Simulation summary

r2SCAN+D3(BJ)-ATM predicts that Cd substituting for Cu in AgCu2I4 (P-42m) (1 in 8) has a substitution energy of -1.42 eV.
GGA-PBEsol gives Ni2GaSi (P4/mmm) a density of states within about 0.4 eV of the Fermi level of 0.268 states/eV per atom.
SG4 gives Ta2WS6 (C2/m) (remark: doubtful: it includes the strain energy of another functional's geometry) a formation energy of -0.92 eV/atom.
LDA+U+SOC gives the (0001) PuCl3 surface (P63/m) (10.4 Å film) a net magnetic moment of 1.13 μB/atom.
GGA-PBEsol gives Pt_{Ag} (site 3 of 4) in Ag9ZnAl2 (P4/mmm) (1 in 18) a density of states within about 0.4 eV of the Fermi level of 0.308 states/eV per atom.
r²SCAN gives HgAlGa3Sb4Te (Pm) a mean electron effective mass of 0.03 m_e.
MACE-MPA-0 (machine-learned potential) gives Zr2Ti2N3 (C2/m) a volume of 12.5 Å³/atom.
r²SCAN gives a (100) thin film of TiNi2Al5 (about 8 Å thick (on the ordered crystal's own axes)) a density of states within about 0.2 eV of the Fermi level of 0.500 states/eV per atom.
LDA gives MgCr2O4 (Cmcm) (remark: not the ground state) a calculated gap between filled and empty levels of 0.166 eV.
r2SCAN+rVV10 predicts that CuCo2As2O8 (P-1) has a largest spin moment on one atom of 2.638 μB.
r²SCAN gives the (001) Ir2Ni surface (Pnma) (3.9 Å film) a net magnetic moment of 0.57 μB/atom.
r²SCAN gives In6GaP3Sb4 (Cm) a volume of 29.8 Å³/atom.
rev-vdW-DF2 gives the (100) HfTaSi surface (P4/nmm) (7.6 Å film) a calculated band gap of 0.00 eV.
r²SCAN predicts that MgCu9Sn2 (R-3m) (remark: doubtful: the k-mesh, or the interpolation on it, may be too coarse) has a lattice constant a of 4.979 Å and a lattice constant c of 23.92 Å.
HSE predicts that the (010) EuH2 surface (Pnma) (7.3 Å film) has a calculated band gap of 1.44 eV. In experiments on bulk EuH2 (Pnma), the band gap is 1.85 eV (optical absorption).
MGGAC predicts that Sb_{Co} in C15 NbCo2 (Fd-3m) (25% Sb) has a density of states within about 0.4 eV of the Fermi level of 1.124 states/eV per atom.
HSE gives Cd4SSe2Te (Amm2) a calculated band gap of 1.07 eV.
PBEsol+SOC predicts that Ta_{Hg} in stannite-type Cu2HgSiTe4 (1 in 5) (remark: doubtful) has a largest orbital moment on one atom, in size of 0.163 μB.
r²SCAN gives TaW3Mo2 (P4/mmm) a bulk modulus of 283 GPa.
MS-PBEl gives Sc_{Ga}^0 in ScTi2Ga4 (I4/mmm) (28-atom cell) a density of states within about 0.4 eV of the Fermi level of 0.786 states/eV per atom.
TASK gives the (100) Ga4AlSb5 surface (I-4) (19.4 Å film) an ionization energy of 4.88 eV.
PBEsol+SOC gives WNi12Zn3 (P4/mmm) a density of states within about 0.4 eV of the Fermi level of 1.010 states/eV per atom, a largest spin moment on one atom of 0.396 μB and a largest orbital moment on one atom, in size of 0.037 μB.
GGA-PBEsol gives Au substituting for Pt (7-fold site) in SrPt3Si2 (P63/mmc) (1 in 18) (remark: doubtful) a density of states within about 0.4 eV of the Fermi level of 0.389 states/eV per atom.
HSE predicts that the (11-20) surface of CrIr2Pd (R-3m) (8.0 Å film) has a work function of 4.64 eV.